DFT results

compound & space group & case & theory & volume [Å³/atom] & measured \\
\hline
SnGe$_5$C$_2$ & Cmm2 & - & HSE06 & 18.0 & - \\
C$_5$As$_4$ & R3c & - & rVV10 & 21.7 & - \\
HfZr$_2$SiO$_8$ & I$\bar{4}$2m & - & PBEsol & 10.6 & - \\
CuAgB$_2$S$_4$ & I$\bar{4}$ & biaxial ε$_∥$ = +1.2%, (100) plane & PBEsol & 14.9 & - \\
Cs$_2$LiInF$_6$ & P$\bar{3}$m1 & - & r2SCAN+rVV10 & 17.7 & - \\
MgZnO$_2$ & C2/c & - & r2SCAN & 10.5 & - \\
Ga3AlSbAs3 & P3m1 & - & r2SCAN & 24.3 & - \\
Be$_5$Ti & P6/mmm & - & SevenNet-l3i5 (machine-learned potential) & 9.3 & - \\
LaYCuZn & F-43m & - & PET-OMat-S (machine-learned potential) & 23.8 & - \\
Nb$_2$Pd & Fmmm & biaxial ε$_∥$ = -0.5%, (100) plane & LDA & 16.0 & - \\
YAgAl & P$\bar{6}$m2 & - & r2SCAN & 21.6 & - \\
Ta2Ru2IrCo3 & C2/m & - & r2SCAN+SOC & 13.3 & - \\
Mg$_6$IrRh$_2$Cu$_3$ & C2/m & - & BLYP & 15.8 & - \\
reidite (ZrSiO$_4$) & - & - & LDA & 9.5 & volume = 10.09 Å³/atom (diffraction) \\
CaH4O2Br2 & C2/m & - & SevenNet-0 (machine-learned potential) & 19.5 & - \\
LaInO$_3$ & P6$_3$/mmc & - & LDA & 15.1 & LaInO3 (Pnma): volume = 13.97 Å³/atom (295 K, diffraction) \\
K$_2$Ta$_2$SeS$_3$ & P3m1 & - & PET-OMat-S (machine-learned potential) & 20.9 & - \\
hexagonal NbB$_2$ & - & biaxial ε$_∥$ = +1.6%, (10$\bar{1}$0) plane & PBEsol+SOC & 9.3 & - \\
Sr2CaSbCl3 & P4/mmm & - & r2SCAN & 33.8 & - \\
zinc-blende BP & F$\bar{4}$3m & uniaxially strained by -2% along [110] & GFN1-xTB (tight binding) & 11.8 & unstrained BP (F-43m): volume = 11.68 Å³/atom (diffraction) \\
CdPb2S3 & Immm & +1.6% biaxial strain in the (001) plane & r2SCAN & 25.0 & - \\
Cs2HgSnTe4 & I-42m & - & PET-OMAD-S (machine-learned potential) & 37.7 & - \\
PdAuSn$_4$ & P4/mmm & - & HISS & 23.7 & - \\
Co$_2$NiGe$_2$ & R3m & at 4 gigapascals & r2SCAN & 11.5 & - \\
HfTe & P$\bar{6}$m2 & - & rev-vdW-DF2 & 23.6 & - \\
SnPt$_3$Te$_8$ & C2/m & - & rVV10 & 28.1 & - \\
Ga$_3$P$_2$Sb & I$\bar{4}$m2 & biaxial ε$_∥$ = +1.6%, (001) plane & PET-OMat-S (machine-learned potential) & 24.1 & - \\
HfZr2Pt3In3 & Amm2 & - & PBEsol & 19.0 & - \\
CoZn$_3$ & I4/mmm & - & optB86b-vdW & 12.7 & - \\
Ta$_2$CrIr & P4/mmm & at 16 gigapascals & LDA & 14.1 & - \\
Mg$_2$SSe & I$\bar{4}$2d & biaxial ε$_∥$ = -2%, (001) plane & r2SCAN & 24.0 & - \\
MgLi2SiTe4 & I-42m & -1% uniaxial strain along [100] & r2SCAN & 30.3 & - \\